Simulation summary

zinc-blende CdTe in F-43m, uniaxial strain ε = +0.5% along [001]
functional: r2SCAN
remark: without LO-TO splitting
top zone-centre optical mode: 137 cm^-1
experiment: unstrained CdTe (F-43m): highest zone-centre phonon 141 cm⁻¹ (Raman scattering)

cubic ScN, (001) plane strained biaxially by -0.75%
functional: PET-MAD-S 1.6 (machine-learned potential)
remark: without LO-TO splitting
top zone-centre optical mode: 387 cm^-1
experiment: ScN (Fm-3m): highest zone-centre phonon 340.7 cm⁻¹ (film, spectroscopic ellipsometry)

CaBaTi2O6 in P4mm
functional: PBEsol
remark: without LO-TO splitting
top zone-centre optical mode: 805 cm^-1

FeCd13 in C2/m
functional: PET-OMat-S (machine-learned potential)
remark: without LO-TO splitting
top zone-centre optical mode: 152 cm^-1